Computed values

Within LDA, AgNO2 (Imm2) (uniaxially strained by +2.4% along [100]) (remark: without LO-TO splitting) is found to have a top zone-centre optical mode of 1303 cm-1. Experiment gives Sn (Fd-3m) at ambient pressure a volume of 34.19 Å³/atom (diffraction). alpha-Sn (Fd-3m) (at 0.5 GPa) was studied in GFN1-xTB (tight binding), where its average volume per atom equals 34.1 Å^3/atom. RbHgF3 (Pm-3m) was studied in AM05, where its calculated direct band gap equals 2.801 eV. ZrTa2Nb2N5 (R-3m) was studied in PET-OMat-S (machine-learned potential), where its modulus of rigidity (Hill average) equals 78.17 GPa, its modulus of elasticity (Hill average) equals 214.7 GPa, its elastic constant C11 equals 393.3 GPa, its elastic constant C12 equals 216.4 GPa, its elastic constant C13 equals 252.8 GPa and its elastic constant C33 equals 316.9 GPa. Within PBE, a sheet of In4Se3S (in-plane strain: +1.6%, biaxial) (remark: doubtful) is found to have an ionization potential (IP) of 5.90 eV. Within PET-OMAD-S (machine-learned potential), TaNb2N3 (Pmn21) is found to have an average volume per atom of 10.7 Å^3/atom. HfTiMo2S8 (C2/m) was studied in r²SCAN, where its formation energy per atom equals -1.10 eV/atom. Measurements on CuSbS2 (chalcostibite, Pnma) find a density of 4.95 g/cm³. CuSbS2 (Pmn21) was studied in PBE+D3(BJ), where its density ρ equals 5.123 g/cc, its mean nearest-neighbour distance equals 2.404 angstrom, its a equals 3.872 angstrom, its unit cell dimension b equals 10.77 angstrom, its length of lattice vector c equals 3.879 angstrom and its mean first-shell distance at the S site equals 2.573 angstrom. Within rev-vdW-DF2, SnMgSTe (R3m) (-1% biaxial strain in the (0001) plane) is found to have an energy difference ΔE with respect to the unstrained lattice of 1.400 meV/atom and a ⟨σ∥⟩ (tension positive) of -0.867 GPa. Al2PAs (P3m1) (uniaxially strained by -3% along [0001]) was studied in HSE06@PBE, where its calculated direct band gap equals 2.400 eV. NbNiB2 (Pnma) was studied in PBE, where its net magnetization equals 0.00 Bohr magnetons per atom. Within WC, Ruddlesden-Popper Sr2TiO4 (I4/mmm) (at 8 GPa) (remark: doubtful) is found to have a me* of 0.55 m0.